Compound, Symmetry, Case, Functional, Remark, Result, measured
PdSeBr, C2/m, on the lattice of PdSBr, vdW-DF-cx, -, mean electron effective mass 0.39 electron masses, -
Mn5W4, P-3m1, -, r2SCAN, -, density of states within about 0.2 eV of the Fermi level 0.873 states/eV per atom; spin polarisation near the Fermi level 48.56 %; largest spin moment on one atom 2.133 μB, -
TiFeNiGa, F-43m, -, WC, not the ground state, density of states within about 0.2 eV of the Fermi level 0.605 states/eV per atom; mean Fermi velocity 2.683 10⁵ m/s; spin polarisation near the Fermi level 33.53 %; largest spin moment on one atom 0.779 μB, -
CdTiN2, I-42d, -, MACE-MPA-0 (machine-learned potential), -, shear modulus (Hill average) 47.07 GPa; Young's modulus (Hill average) 127.0 GPa; elastic constant C11 193.8 GPa; elastic constant C12 113.8 GPa; elastic constant C13 120.2 GPa; elastic constant C33 172.8 GPa, -
CaPdAu, Imma, at the lattice parameters of CaPdCu, PBEsol, -, mean distance to the nearest neighbour 2.735 Å; mean distance from the Au site to its 6 nearest neighbours 2.602 Å, -
Hf2Ta3N4, P-3m1, -, r2SCAN, -, formation energy -1.4 eV per atom, -
RuCu2, P-3m1, at the lattice parameters of NiCu2, BLYP+SOC, -, density of states within about 0.2 eV of the Fermi level 0.734 states/eV per atom, -
Sr2SiCN4, C2/m, (001) plane strained biaxially by -2.4%, HSE06@PBE, -, calculated smallest direct gap 2.564 eV, -
NaBaLaBr6, P3, +1% biaxial strain in the (0001) plane, PET-MAD-S 1.6 (machine-learned potential), -, "energy relative to the unstrained cell 0.814 meV/atom; mean in-plane stress, positive in tension 0.415 GPa", -
Ba2In3GaO8, P3, -, HSE06, -, calculated smallest direct gap 3.183 eV; hole mass (harmonic mean over directions) 0.979 m_e, -
VSiC2, R3m, -, vdW-DF-cx, -, volume 11 Å³ per atom, -
BaHgGe, P63/mmc, -, r2SCAN, doubtful, density of states within about 0.2 eV of the Fermi level 0.113 states/eV per atom, -
Mo2Ni, I4/mcm, -, r2SCAN, -, formation energy 0.1 eV per atom, -
Y3Sc3C2, C2, -, PBEsol, -, calculated band gap 0.0 eV, -
PdAg3Au3In5, P3m1, -, r2SCAN, -, formation energy -0.1 eV per atom, -
δ-GaSe, P63mc, +4.5% [1-100]/[11-20] shear strain, GAM, -, calculated smallest direct gap 1.079 eV, "GaSe (P63mc): band gap = 2.3 eV (film, 3 layers, 77 K, scanning tunnelling spectroscopy)"
C2H12Ga2N2, P21/c, pressure: 2 GPa, rVV10, doubtful, mean electron effective mass 1.54 electron masses, -
Rb2TeCl4Br2, I4/mmm, uniaxial strain ∥ [110]: +1.6%, AM05, -, calculated smallest direct gap 2.619 eV, -
CuScSnSe4, Imma, -, r2SCAN, -, formation energy -0.9 eV per atom, -
Cd2SeO, P-4m2, -, HISS, -, bulk modulus 76 GPa, -
Pt5LiAg2, I4/mmm, (001) plane strained biaxially by +3%, PBEsol, -, volume 15 Å³ per atom, -
AgTi4, R-3m, -, HSE06, -, calculated band gap 0.0 eV, -
ScTiFe2, P4/mmm, -, PET-OMat-S (machine-learned potential), without LO-TO splitting, highest zone-center phonon frequency 315 cm⁻¹, -
monoclinic ZnWO4, -, (010) plane strained biaxially by +2%, PBEsol, -, "energy relative to the unstrained cell 6.417 meV/atom; mean in-plane stress, positive in tension 4.863 GPa", -